Computed values

PET-OMAD-S (machine-learned potential) predicts that gold gallium antimonide (Au6GaSb) in #25 (remark: doubtful: it relaxed to a cell whose proportions differ from the given one's by over 8%) has a G_Hill of 12.41 GPa, an E_VRH of 36.01 GPa, a polycrystalline Poisson's ratio ν (Hill average) of 0.451, a polycrystalline longitudinal sound velocity of 2.949 km/s, an aggregate shear-wave velocity VS of 0.880 km/s and a Debye temperature from elastic constants of 114.4 K. SevenNet-0 (machine-learned potential) gives AlB2-type TiB2 in #191 a G_Hill of 138.3 GPa, an E_VRH of 351.7 GPa, an elastic modulus C11 of 464.2 GPa, an elastic modulus C12 of 210.3 GPa, an elastic modulus C13 of 151.2 GPa and an elastic modulus C33 of 382.3 GPa. Measurements on it find a shear modulus of 259 GPa (hexagonal, average shear modulus), a Young's modulus of 540 GPa (C32 hexagonal), a C11 of 654.5 GPa (single crystal, 300 K, rectangular parallelepiped resonance), a C12 of 48.98 GPa (single crystal, 300 K), a C13 of 93 GPa (single crystal, dynamic resonance) and a C33 of 440 GPa (single crystal). SevenNet-l3i5 (machine-learned potential) predicts that Pd3Cu3Si2 in Pmmm has a G_Hill of 29.51 GPa and an E_VRH of 83.27 GPa. rev-vdW-DF2 gives rock-salt MgS in #225 a G_Hill of 55.65 GPa, an E_VRH of 134.7 GPa, a polycrystalline Poisson's ratio ν (Hill average) of 0.210, a polycrystalline longitudinal sound velocity of 7.540 km/s, an aggregate shear-wave velocity VS of 4.568 km/s and a Debye temperature from elastic constants of 578.4 K. r²SCAN gives ordered Ga0.5Al0.5P in #115 a G_Hill of 54.38 GPa, an E_VRH of 135.6 GPa, an elastic modulus C11 of 171.7 GPa, an elastic modulus C12 of 31.88 GPa and an elastic modulus C13 of 63.91 GPa. MEAM (force field) gives B11 ZrAg in #129 a G_Hill of 28.94 GPa, an E_VRH of 79.39 GPa, an elastic modulus C11 of 112.3 GPa, an elastic modulus C12 of 103.3 GPa, an elastic modulus C13 of 87.69 GPa and an elastic modulus C33 of 147.7 GPa. MACE-MPA-0 (machine-learned potential) gives Li8RhO6 in P63cm a G_Hill of 33.43 GPa, an E_VRH of 87.47 GPa, an elastic modulus C11 of 125.5 GPa, an elastic modulus C12 of 65.18 GPa, an elastic modulus C13 of 52.98 GPa and an elastic modulus C33 of 99.43 GPa. PBEsol predicts that lithium titanium tungsten oxide (Li2TiWO6) in #83 has a G_Hill of 105.2 GPa, an E_VRH of 258.2 GPa, an elastic modulus C11 of 251.5 GPa, an elastic modulus C12 of 104.3 GPa and an elastic modulus C13 of 63.19 GPa. PBE+D3(BJ) predicts that hexagonal ZnSe has a G_Hill of 26.80 GPa, an E_VRH of 70.56 GPa, an E − EZB of 5.37 meV atom⁻¹, a polycrystalline Poisson's ratio ν (Hill average) of 0.316 and a polycrystalline longitudinal sound velocity of 4.334 km/s. In experiments on ZnSe (F-43m), the shear modulus is 28.5 GPa (polycrystal), the Young's modulus is 70.3 GPa, the Poisson's ratio is 0.28 (polycrystal, CVD) and the longitudinal speed of sound is 4.58 km/s. PET-OMat-S (machine-learned potential) predicts that CrRuPt2Cd2 intermetallic in #160 has a G_Hill of 18.57 GPa, an E_VRH of 49.53 GPa, an elastic modulus C11 of 71.33 GPa, an elastic modulus C12 of 36.91 GPa, an elastic modulus C13 of 33.41 GPa and an elastic modulus C33 of 99.71 GPa. PET-OMAD-S (machine-learned potential) gives ordered KCl0.6Br0.4 in #166 a G_Hill of 8.85 GPa, an E_VRH of 22.75 GPa, an elastic modulus C11 of 28.80 GPa, an elastic modulus C12 of 10.33 GPa, an elastic modulus C13 of 13.86 GPa and an elastic modulus C33 of 25.52 GPa. PBEsol predicts that InAlPAs in Pmm2 has a G_Hill of 34.88 GPa, an E_VRH of 89.70 GPa, a polycrystalline Poisson's ratio ν (Hill average) of 0.286, an empirically estimated Vickers hardness of 5.267 GPa and a polycrystalline longitudinal sound velocity of 5.212 km/s. MACE-MPA-0 (machine-learned potential) predicts that Ga2NP in P3m1 has a G_Hill of 36.18 GPa, an E_VRH of 92.08 GPa, an elastic modulus C11 of 115.4 GPa, an elastic modulus C12 of 40.08 GPa, an elastic modulus C13 of 40.28 GPa and an elastic modulus C33 of 136.8 GPa. MACE-MPA-0 (machine-learned potential) gives ordered Sn0.25Si0.75 in #156 a G_Hill of 31.97 GPa, an E_VRH of 83.21 GPa, an elastic modulus C11 of 110.8 GPa, an elastic modulus C12 of 51.46 GPa, an elastic modulus C13 of 39.19 GPa and an elastic modulus C33 of 149.2 GPa. MACE-MPA-0 (machine-learned potential) gives gallium tin oxide (Ga4SnO8) in #12 a G_Hill of 62.22 GPa, an E_VRH of 162.1 GPa, a polycrystalline Poisson's ratio ν (Hill average) of 0.302, a polycrystalline longitudinal sound velocity of 6.273 km/s, an aggregate shear-wave velocity VS of 3.339 km/s and a Debye temperature from elastic constants of 484.7 K. SevenNet-0 (machine-learned potential) gives cadmium manganese telluride (CdMn3Te4) in #164 (remark: not the ground state) a G_Hill of 7.78 GPa, an E_VRH of 21.73 GPa, an elastic modulus C11 of 62.74 GPa, an elastic modulus C12 of 26.83 GPa, an elastic modulus C13 of 24.72 GPa and an elastic modulus C33 of 41.98 GPa. PBEsol gives Ge11Si in #8 a G_Hill of 49.69 GPa, an E_VRH of 120.8 GPa, a polycrystalline Poisson's ratio ν (Hill average) of 0.215, an empirically estimated Vickers hardness of 7.503 GPa, a polycrystalline longitudinal sound velocity of 5.212 km/s and an aggregate shear-wave velocity VS of 3.140 km/s. PBE predicts that Y2O3 in P21/m has a G_Hill of 39.10 GPa, an E_VRH of 107.1 GPa, a total energy with respect to the Ia-3 structure of 90.80 meV atom⁻¹, a polycrystalline Poisson's ratio ν (Hill average) of 0.369 and a polycrystalline longitudinal sound velocity of 5.916 km/s. Measurements on Y2O3 (Ia-3) find a Young's modulus of 175 GPa (298 K) and a Poisson's ratio of 0.298 (293 K). Measurements on Y2O3 (cubic, Ia-3) find a shear modulus of 66.3 GPa and a longitudinal speed of sound of 6.66 km/s (polycrystal, 298 K, resonance). PET-OMat-S (machine-learned potential) gives hafnium chromium carbide (HfCrC) in #156 a G_Hill of 64.22 GPa, an E_VRH of 169.2 GPa, an elastic modulus C11 of 308.3 GPa, an elastic modulus C12 of 75.19 GPa, an elastic modulus C13 of 79.85 GPa and an elastic modulus C33 of 300.3 GPa. PET-OMat-S (machine-learned potential) gives gallium aluminum antimonide (Ga4Al3Sb7) in #160 a G_Hill of 28.76 GPa, an E_VRH of 71.69 GPa, an elastic modulus C11 of 90.40 GPa, an elastic modulus C12 of 28.20 GPa, an elastic modulus C13 of 22.70 GPa and an elastic modulus C33 of 96.14 GPa. PBE predicts that In2GaP2As in #44 has a G_Hill of 33.94 GPa, an E_VRH of 85.67 GPa, a polycrystalline Poisson's ratio ν (Hill average) of 0.262, an empirically estimated Vickers hardness of 5.125 GPa and a polycrystalline longitudinal sound velocity of 4.731 km/s. r²SCAN predicts that B2PAs in #115 has a G_Hill of 154.3 GPa, an E_VRH of 348.2 GPa, an elastic modulus C11 of 376.9 GPa, an elastic modulus C12 of 20.92 GPa and an elastic modulus C13 of 71.22 GPa. SevenNet-0 (machine-learned potential) gives CaIn2SbP in #186 a G_Hill of 13.81 GPa, an E_VRH of 37.04 GPa, an elastic modulus C11 of 62.40 GPa, an elastic modulus C12 of 30.84 GPa, an elastic modulus C13 of 27.77 GPa and an elastic modulus C33 of 54.03 GPa. PBEsol predicts that magnesium cadmium zinc oxide (MgCdZn4O6) in #10 has a G_Hill of 63.40 GPa, an E_VRH of 169.5 GPa, a polycrystalline Poisson's ratio ν (Hill average) of 0.337, a polycrystalline longitudinal sound velocity of 6.221 km/s and an aggregate shear-wave velocity VS of 3.086 km/s.